With PET-MAD-S 1.6 (machine-learned potential), we obtain for ferroelectric lithium tantalate (-0.5% biaxial strain in the (0001) plane) a cell volume per atom of 10.4 Å^3/atom. When unstrained LiTaO3 (R3c) is measured, the volume is 10.56 Å³/atom (diffraction). With GGA-PBE, we obtain for rhombohedral BaTiO3 (space group R3m) a cell volume per atom of 13.5 Å^3/atom. Measurements on it find a volume of 12.83 Å³/atom (diffraction).